Al<sub>2</sub>Mn (P6/mmm) by HSE06 hybrid DFT (remark: not the ground state) → cell volume per atom 17 Å³ per atom
La<sub>2</sub>AsTe (P4/mmm) by MS0 → cell volume per atom 31 Å³ per atom
AuPdRhZr (Pmmm) by MACE-MPA-0 (machine-learned potential) → cell volume per atom 17 Å³ per atom
HgCd<sub>3</sub>S<sub>2</sub>Se<sub>2</sub> (Pmm2) by r2SCAN meta-GGA → cell volume per atom 27 Å³ per atom
hexagonal close-packed lutetium, +3% isotropic strain within the (11-20) plane by MS2 → cell volume per atom 29 Å³ per atom [lab value: unstrained Lu (P63/mmc): volume = 29.69 Å³/atom (diffraction)]
AuRb<sub>3</sub>CsICl<sub>2</sub> (Pm) by HSE06 hybrid DFT → cell volume per atom 44 Å³ per atom
SnPb<sub>2</sub>ZnTe<sub>4</sub> (P2/m) by optPBE-vdW → cell volume per atom 32 Å³ per atom
SrBaF4 (R-3m) by r2SCAN meta-GGA → cell volume per atom 18 Å³ per atom